{"formula": "BN2Sc", "sg": "P3m1", "xc": "GGA-PBEsol", "remark": "doubtful", "average electron effective mass [m0]": 0.95}
{"formula": "Al3AsPSb", "sg": "Pmm2", "case": "SL with (m, n) = (1, 1)", "xc": "GGA-PBEsol", "calculated energy band gap [eV]": 0.60}
{"formula": "InTe", "case": "2D sheet, bilayer, parallel stacking, Te above a hollow site", "xc": "r²SCAN", "remark": "doubtful", "ionization potential [eV]": 5.21}
{"formula": "ordered W0.5Mo0.5SeS", "sg": "P-6m2", "case": "SL with (m, n) = (2, 2)", "xc": "DFT-LDA", "average electron effective mass [m0]": 0.62}
{"formula": "Cd3ZnS2TeSe", "sg": "Pm", "case": "2 + 2 superlattice", "xc": "PET-MAD-S 1.6 (machine-learned potential)", "cell volume per atom [Å³/atom]": 26.9}
{"formula": "TaNbAsP", "sg": "Pmn21", "case": "2 + 2 superlattice", "xc": "GGA-PBE", "cell volume per atom [Å³/atom]": 16.8}
{"formula": "HfZrTi2O8", "sg": "P21", "case": "2 + 2 superlattice", "xc": "GGA-PBEsol", "cell volume per atom [Å³/atom]": 11.2}
{"formula": "Co2Ir2PtRu", "sg": "Pm", "case": "SL with (m, n) = (1, 1)", "xc": "GGA-PBEsol", "remark": "doubtful: it includes the strain energy of another functional's geometry", "formation energy per atom [eV/atom]": 0.07}
{"formula": "PbI2", "case": "sheet, two layers, parallel, I over I", "xc": "r²SCAN+D3(BJ)", "unit cell dimension a [angstrom]": 4.573, "average nearest-neighbor distance [angstrom]": 3.244, "thickness d from the bottommost to the topmost atom [angstrom]": 11.70, "center-to-center interlayer distance [angstrom]": 7.929}
{"formula": "WSe2", "case": "sheet, two layers, parallel, Se over W", "xc": "HSE06@PBE", "calculated energy band gap [eV]": 1.77}
{"formula": "PtAs2", "sg": "C2/c", "measured": "PtAs2 (Pa-3): formation enthalpy -176 kJ/mol, or -0.607 eV per atom (give or take 0.051, at 298 K, from decomposition pressures by torsion effusion)", "xc": "GGA-PBE", "remark": "doubtful: it includes the strain energy of another functional's geometry", "formation energy per atom [eV/atom]": -0.33}
{"formula": "AuBiNCl", "sg": "R3m", "xc": "vdW-DF-cx", "calculated energy band gap [eV]": 0.00}